First-principles data

ordered Sn₀.₅Ge₀.₅ in P-3m1, No. 164
functional: GGA-PBEsol
density of states within about 0.2 eV of the Fermi level: 0.238 states/eV per atom
mean Fermi velocity: 4.442 10⁵ m/s
shear modulus (Hill average): 21.37 GPa
Young's modulus (Hill average): 56.03 GPa
elastic constant C11: 72.60 GPa
elastic constant C12: 37.40 GPa

Mg₂Si in Fm-3m, No. 225, ε_[001] = -3%, uniaxial
functional: GGA-PBEsol
volume: 20.6 Å³/atom
measured: unstrained Mg2Si (Fm-3m): volume 21.34 Å³/atom (diffraction)

AlB₂N₂P in P3m1, No. 156
functional: BLYP
remark: doubtful
hole mass (harmonic mean over directions): 0.407 m_e

C54 TiSi2 in Fddd, -1.5% uniaxial strain along [010]
functional: GGA-PBE
volume: 14.0 Å³/atom
measured: unstrained TiSi2 (Fddd): volume 14.14 Å³/atom (diffraction)